Computed values

cadmium carbodiimide in R-3m, Ir incorporated on the Cd sublattice, 1 out of 8; r²SCAN; lattice constant a: 3.516 Å; lattice constant c: 14.46 Å; change in volume per atom: -2.349 %
D022 TaPd3 in I4/mmm, Cd incorporated on the Pd sublattice (site 2 of 2), 1 out of 27; HSE06; density of states within about 0.4 eV of the Fermi level: 0.291 states/eV per atom
GeSeTe in C2, neutral Se vacancy, supercell of 36 atoms; PBE0; theoretical widest gap near the Fermi level: 1.793 eV; theoretical gap between filled and empty levels: 1.793 eV
Ag2Cu7 intermetallic in C2/m; r²SCAN; lattice constant a: 10.77 Å; lattice constant b: 2.664 Å; lattice constant c: 8.322 Å
tantalum niobium molybdenum arsenide (TaNb2MoAs4) in P1; LDA; density of states within about 0.4 eV of the Fermi level: 0.401 states/eV per atom
ordered Sn0.5Ge0.5Se2 in P21/m, sheet, 2-layer slab; HSE03; theoretical smallest direct gap: 0.788 eV
Hf4RhIn intermetallic in P4/mmm; PET-OMat-S (machine-learned potential); shear modulus (Hill average): 49.72 GPa; Young's modulus (Hill average): 130.3 GPa; elastic constant C11: 176.3 GPa; elastic constant C12: 75.16 GPa; elastic constant C13: 96.66 GPa; elastic constant C33: 140.9 GPa
Cu2Sb-type MnAlGe in P4/nmm, Fe substituting for Al, 1 in 8; r²SCAN; density of states within about 0.4 eV of the Fermi level: 0.398 states/eV per atom; spin polarisation near the Fermi level: 9.31 %; net spin moment of the cell: 22.11 μB; largest spin moment on one atom: 3.011 μB
Si6CGe5 in Pm; N12; density of states within about 0.4 eV of the Fermi level: 0.072 states/eV per atom
YbPb intermetallic in P4/mmm, (110) surface, t_film = 10.0 Å; HISS (remark: doubtful); density of states within about 0.2 eV of the Fermi level: 0.486 states/eV per atom
titanium niobium antimonide (Ti2NbSb) in P4/mmm, (110) surface, t_film = 9.7 Å; HSE06; density of states within about 0.2 eV of the Fermi level: 0.595 states/eV per atom
Cu2ZnSnS4 in Pmn21, Cd substituting for Zn, 1 in 4; r²SCAN; lattice constant a: 7.667 Å; lattice constant b: 6.644 Å; lattice constant c: 6.337 Å; mean distance from the doped site to its 4 nearest neighbours: 2.525 Å; change in volume per atom: 1.748 %
zirconium zinc nitride (Zr8ZnN4) in P-1, neutral native Zn interstitial, supercell of 26 atoms; r²SCAN; density of states within about 0.4 eV of the Fermi level: 0.447 states/eV per atom
NbIr4Al5 in P4/mmm, Ge substituting for Al (site 3 of 3), 1 in 20; LDA (remark: doubtful: it includes the strain energy of another functional's geometry); substitution energy: 2.38 eV
TiNbAl2 intermetallic in I-4m2; BEEF-vdW; density of states within about 0.4 eV of the Fermi level: 0.670 states/eV per atom
(010) HgZn3STe3 surface in Amm2, t_film = 12.7 Å; Stillinger-Weber (force field); surface energy: 0.58 J/m2
Mg5Ta3N8 in R-3m, neutral N vacancy (next to 3 Mg and 3 Ta), 32-atom cell; r²SCAN; density of states within about 0.4 eV of the Fermi level: 0.182 states/eV per atom
nickel(II) selenide in P-3m1, sheet, 2-layer slab; r²SCAN; density of states within about 0.2 eV of the Fermi level: 0.817 states/eV per atom
ZrTa7Al4C4 in Cm; PBEsol; density of states within about 0.4 eV of the Fermi level: 0.321 states/eV per atom; energy of mixing from Ta2AlC and Zr2AlC in the P63/mmc structure: -8.021 meV/atom
hafnium titanium silicide (Hf2Ti3Si4) in P21/c, Al incorporated on the Si sublattice (next to 3 Hf, 1 Si and 5 Ti), x_Al = 12.5%; LDA; density of states within about 0.4 eV of the Fermi level: 0.673 states/eV per atom
CsCl-type CaPd in Pm-3m; vdW-DF-cx (remark: doubtful); mean Fermi velocity: 6.469 10⁵ m/s
ZrPt2Se5Te in Cm, sheet, 2 layers; r2SCAN+rVV10 (remark: doubtful); ionization energy: 5.23 eV
CsCdBr3 in P63/mmc, neutral Cd interstitial, 30-atom cell; AM05; theoretical widest gap near the Fermi level: 2.023 eV; theoretical gap between filled and empty levels: 2.023 eV; vs experiment: undoped CsCdBr3 (P63/mmc): optical gap 4.1 eV (experimental value quoted from earlier work)
V in Im-3m, (10-10) surface, 11.1 Å film; PBEsol; work function: 3.99 eV; vs experiment: V (Im-3m): work function 4.3 eV (bulk)
In6BiSb2Se3 in C2/m; PET-MAD-S 1.6 (machine-learned potential); shear modulus (Hill average): 29.24 GPa; Young's modulus (Hill average): 74.65 GPa; highest zone-centre vibration of the computed cell: 159.3 cm⁻¹; Poisson's ratio (Hill average): 0.277; longitudinal speed of sound in a polycrystal: 3.660 km/s; transverse speed of sound in a polycrystal: 2.034 km/s
Rh3Bi2S2 in R-3m; WC; density of states within about 0.4 eV of the Fermi level: 0.520 states/eV per atom
titanium molybdenum carbide (Ti3MoC3) in Cmcm, (001) surface, t_film = 6.4 Å; HSE12s; density of states within about 0.2 eV of the Fermi level: 0.285 states/eV per atom
(110) uranium monoantimonide surface in Pm-3m, t_film = 15.6 Å; r²SCAN; theoretical band gap: 0.00 eV; vs experiment: bulk USb (NaCl type, Fm-3m): band gap 0 eV (metallic, no gap)
zirconium zinc silicide (Zr2ZnSi) in C2, Mo incorporated on the Zr sublattice (next to 3 Si and 4 Zn), 1 out of 14; SOGGA; density of states within about 0.4 eV of the Fermi level: 0.633 states/eV per atom
niobium(IV) selenide in P63/mmc, Ti incorporated on the Nb sublattice (site 2 of 2), x_Ti = 25%; r2SCAN+rVV10; density of states within about 0.4 eV of the Fermi level: 0.584 states/eV per atom
Ti2As in Pnma, (001) surface, 8.1 Å film; HSE06; theoretical band gap: 0.00 eV
LaYAg2 intermetallic in Fm-3m, (110) surface, t_film = 13.0 Å; PBEsol; theoretical band gap: 0.00 eV